Simulation summary

compound  space group  system  lab value  method  atomic volume [Å^3/atom]
RuSn2  I4/mcm, no. 140  biaxially strained by +1% in the (110) plane  unstrained RuSn2 (I4/mcm): volume 19.37 Å³/atom (diffraction)  optB88-vdW  21.2
ScPtAs  F-43m, no. 216  -  -  GGA-PBEsol  18.9
Ti5Pb  Cmmm  -  -  GGA-PBEsol  17.7
Hf2NbAu  P4/mmm, no. 123  -  -  TM  19.1
Rb2Li2ZnCdSe4  C222, no. 21  -  -  GGA-PBEsol  24.8
CsSnS3  P-1, no. 2  -  -  PET-OMat-S (machine-learned potential)  34.1
AlSCl  P3m1, no. 156  -  -  PET-OMAD-S+D3(BJ) (machine-learned potential)  22.0
K2ZrClI3Br2  Cm, no. 8  -  -  GGA-PBEsol  35.7
Zn2FeH6  Fm-3m, no. 225  -  -  GGA-PBEsol  6.5
FeNi2MgN  P4/mmm, no. 123  -  -  GGA-PBEsol  10.6
alpha-germanium monotelluride  -  biaxially strained by -0.8% in the (10-10) plane  unstrained GeTe (Fm-3m): volume 27.27 Å³/atom (diffraction)  mBEEF  26.2
orthorhombic zinc tin nitride  Pna21, no. 33  -  -  GGA-PBEsol  13.4
Heusler NbRu2Al  -  -  volume 14.43 Å³/atom (diffraction)  DFT-LDA  14.2
W2GaC  P63/mmc, no. 194  at p = 6 GPa  -  AM05  12.6
K2NaNbSe4  I-42m, no. 121  -  -  GGA-PBEsol  28.9
HfSnS2  R-3m, no. 166  -  -  r²SCAN+SOC  23.8